First-principles data

According to DFT-r2SCAN, MgO2Sr [Pnma] has a ΔEf of -2.87 eV/atom. At the rev-vdW-DF2 level, Pt4S3Se5 [P3m1] (P3m1 order with 25% unlike pairs) shows a volume per atom of 19.6 A^3/atom. At the GW (G0W0@PBE) level, ScInN2 [P3m1] (+3.6% biaxial strain in the (0001) plane) shows a theoretical minimum direct band gap of 1.546 eV. According to DFT (LDA), InGaAl2N4 [Aem2] (remark: doubtful: it includes the strain energy of another functional's geometry) has a ΔE vs. Pmm2 order of 0.102 meV/atom. According to PBE+D3(BJ), MgO3Zn2 [P-3m1] ((0001) in-plane biaxial strain of +1.5%) has a strain energy Es of 4.305 meV/atom and a mean biaxial stress (tension positive) of 4.695 GPa. According to DFT (LDA), Cu3IBr2 [P-3m1] (remark: doubtful) has a mean density of states in a window of roughly ±0.2 eV centred on EF of 0.146 states/eV per atom. At the PET-OMat-S (machine-learned potential) level, perovskite KZnF3 [Pm-3m] (+2% uniaxial strain along [001]) shows a volume per atom of 14.2 A^3/atom. Experiment gives unstrained KZnF3 (Pm-3m) a volume of 13.29 Å³/atom (diffraction). At the DFT-PBE level, HfO7Y2Zr [Cm] (at the lattice parameters of Y2HfTiO7) shows an effective mass of electrons of 0.76 mₑ. According to DFT-PBEsol, NbO5Ta [P2/m] has a ΔEf of -2.78 eV/atom. At the PET-OMat-S (machine-learned potential) level, PbSeSn2Te2 [P21/m] (remark: without LO-TO splitting) shows an ω_max(Γ) of 137 1/cm. According to DFT-PBE, cubic CZr has an elastic constant C44 of 152.5 GPa, a Poisson's ratio νH in the Hill approximation of 0.207, a longitudinal sound velocity vl (polycrystalline) of 8.190 km s⁻¹, a vt (polycrystal) of 4.978 km s⁻¹ and an elastic Debye temperature θD of 694.8 K. As measured, CZr (Fm-3m) has a C44 of 159.3 GPa (cubic, single crystal, 298 K), a Poisson's ratio of 0.2, a longitudinal speed of sound of 8.24 km/s (298 K) and a Debye temperature of 587 K (diffraction). According to DFT-PBE, PdTe2 [Pa-3] has a volume per atom of 24.9 A^3/atom. In experiments on PdTe2 (P-3m1), the volume is 23.90 Å³/atom (113 K, diffraction).